crystal  space group  system  theory  remark  cell volume per atom [Å3/atom]  measured
MgSiP2  P3m1  -  AM05  -  21.6  MgSiP2 (I-42d): volume = 20.65 Å³/atom (diffraction)
Ta6AlSiC4  P-6m2, #187  -  MACE-MPA-0 (machine-learned potential)  -  12.9  -
B3 AlP  -  -  DFT (PBEsol)  -  20.5  -
MoNi  P-6m2, #187  -  PET-OMat-S (machine-learned potential)  -  13.4  -
Pr3Fe4RhB2  P4/mbm  -  DFT (PBE)  -  16.9  -
NiPdGeSi  Pm  -  MACE-MPA-0 (machine-learned potential)  -  14.3  -
GaAlAsP  Pm, #6  -3% axial strain in the [010] direction  GFN1-xTB (tight binding)  -  21.9  -
W3NbS8  P-6m2, #187  +3% equibiaxial strain in (0001)  GFN1-xTB (tight binding)  -  17.8  -
WMoS3Te  P3m1, #156  -1.5% equibiaxial strain in (0001)  PBE+D3(BJ)  -  18.3  -
Nb3AlC2  P63/mmc  -0.5% uniaxial strain along [0001]  MACE-MPA-0 (machine-learned potential)  -  13.6  -
ordered W0.75Mo0.25O3  I4mm, #107  -  PET-OMat-S (machine-learned potential)  -  14.3  -
alpha-SeBr  -  -  MACE-MPA-0+D3(BJ) (machine-learned potential)  doubtful: it relaxed to a cell whose proportions differ from the given one's by over 8%  31.4  volume = 31.48 Å³/atom (diffraction)
MgLa2BiO6  R-3, #148  external pressure of 4 GPa  revPBE+D3(BJ)  -  13.9  -
FePd  Pm-3m, #221  external pressure of 3 GPa  PET-OMat-S (machine-learned potential)  not the ground state  13.2  -
Heusler MnRh2Sn  -  -  MACE-MPA-0 (machine-learned potential)  -  15.6  volume = 15.20 Å³/atom (diffraction)
FeCo7  P4/mmm, #123  -1% axial strain in the [100] direction  DFT (PBEsol)  -  10.5  -
Au2In  Amm2, #38  +3% equibiaxial strain in (001)  PET-MAD-S 1.6 (machine-learned potential)  -  19.8  -
Gd2RuAgO6  P21/c, #14  -  PBE+U  -  13.4  -
Sr2SnTiO6  P4/mmm, #123  external pressure of 12 GPa  PET-OMat-S (machine-learned potential)  -  12.2  -
TaTi2Al6  C222, #21  external pressure of 5 GPa  EAM (force field)  -  16.7  -
ordered WGe0.2Si1.8  Imm2, #44  -1.2% axial strain in the [010] direction  DFT (PBEsol)  -  13.5  -
Ga2AlP3  P3m1, #156  -1.2% axial strain in the [1-100] direction  DFT (PBEsol)  -  20.2  -
ordered Ga0.5Al0.5N  P3m1, #156  external pressure of 20 GPa  DFT-LDA  -  9.9  -
KNbV2O8  R-3, #148  -  PBE+U  -  17.3  -